formula & space group & case & method & remark & result & lab value \\
\hline
Pb3SnHf2O9 & P4/mmm & - & MACE-MPA-0 (machine-learned potential) & without LO-TO splitting & highest phonon wavenumber at q = 0 (without LO–TO splitting) 731 1/cm & - \\
delta-MoN & P63mc & - & DFT (PBE) & - & mean atomic volume 10 Å3/atom & volume 10.01 Å³/atom (diffraction) \\
Ti & Fm-3m & - & PET-OMat-S (machine-learned potential) & - & mean atomic volume 17 Å3/atom & Ti (P63/mmc): volume 17.66 Å³/atom (diffraction) \\
NiFe7 & C2/m & - & EAM (force field) & - & minimum optical phonon frequency ω_min at the Γ point (imaginary modes negative) 63.15 1/cm & - \\
Ga4Zn & Ccce & - & PET-OMat-S (machine-learned potential) & - & K0 49 GPa & - \\
OI-HfO2 & - & biaxially strained by -1.6% in the (001) plane & DFT (PBEsol) & - & mean atomic volume 11 Å3/atom & unstrained HfO2 (Pbca): volume 11.04 Å³/atom (diffraction) \\
BaTeSe & Fmmm & biaxially strained by -1% in the (010) plane & vdW-DF & - & mean atomic volume 38 Å3/atom & - \\
Hf3SiO8 & Immm & - & DFT (PBE) & - & mean atomic volume 11 Å3/atom & - \\
CdS2 & Pa-3 & fixed ZnS2 cell & DFT (PBE) & without LO-TO splitting & highest phonon wavenumber at q = 0 (without LO–TO splitting) 541 1/cm & - \\
Ga3LiNa2S3Se3 & P31c & - & HSEsol & doubtful: it includes the strain energy of another functional's geometry & configurational energy relative to the ordered P31m structure containing 67% unlike pairs -1.093 meV per atom & - \\
AlBNP & P-6m2 & biaxially strained by +2% in the (0001) plane & PBE+D3(BJ) & - & cell parameter a 3.220 Å; lattice parameter c 6.501 Å; D_calc 2.354 g/cm³; average nearest-neighbour interatomic distance 1.859 Å; smallest first-neighbour distance of nitrogen 1.859 Å; longest N–X distance (X = first-shell neighbor) 1.859 Å & - \\
RuTiPb2O6 & P4/mmm & - & DFT (PBE) & - & minimum optical phonon frequency ω_min at the Γ point (imaginary modes negative) -85.72 1/cm & - \\
Au4V & I4/m & biaxially strained by -2.4% in the (110) plane & DFT (PBEsol) & - & magnetic moment per atom 0.4 μB/atom & unstrained Au4V (Ni4Mo type, I4/m): saturation moment per atom 0.184 μB \\
ordered GaP0.5As0.5 & P-4m2 & fixed Al2PAs cell & DFT (PBEsol) & - & directional harmonic mean hole mass ⟨1/mh*⟩⁻¹ 0.135 m_0; isotropic shear modulus μ (Hill approximation) 47.45 GPa; VRH-averaged elastic modulus E 116.7 GPa; single-crystal elastic constant C11 143.7 GPa; single-crystal elastic constant C12 22.91 GPa & - \\
TaNbCo4 & P-6m2 & no spin & LAK & doubtful: it includes the strain energy of another functional's geometry & energy relative to the ferromagnetically initialized state 381.9 meV per Co atom & - \\
YScAl2O6 & P-3m1 & - & SevenNet-0 (machine-learned potential) & - & E_f -3.3 eV/atom & - \\
Nb2TaHfC4 & C2/m & - & DFT (PBEsol) & - & smallest first-neighbour distance of niobium 2.217 Å; longest Nb–X distance (X = first-shell neighbor) 2.252 Å & - \\
ordered MnGa0.75Al0.25 & Pmmm & - & RPBE & - & E_f -0.2 eV/atom & - \\
InMo4Se8 & F-43m & - & MACE-MPA-0 (machine-learned potential) & - & K0 75 GPa & - \\
CSiO4 & I41md & - & mBJ & - & directional harmonic mean hole mass ⟨1/mh*⟩⁻¹ 2.646 m_0 & - \\
akimotoite (MgSiO3) & - & biaxially strained by +1.5% in the (0001) plane & MACE-MPA-0 (machine-learned potential) & - & minimum optical phonon frequency ω_min at the Γ point (imaginary modes negative) 260.1 1/cm & - \\
ordered Ge0.5Si0.5O2 & C2 & - & HSE06 hybrid DFT & - & calculated smallest valence-to-conduction band gap at the same k-point 6.324 eV & - \\
Nb2S5 & P2/m & - & DFT (PBEsol) & - & D_calc 3.450 g/cm³; average nearest-neighbour interatomic distance 2.372 Å; cell parameter a 4.857 Å; unit-cell edge length b 4.726 Å; lattice parameter c 7.651 Å; angle between the a and c axes of the conventional cell 108.5 ° & - \\
V3HfO8 & Immm & at 3 GPa & DFT (PBE) & - & DOS within ~0.4 eV of EF 0.474 states/eV per atom; spin polarization P close to the Fermi level 94.52 % & - \\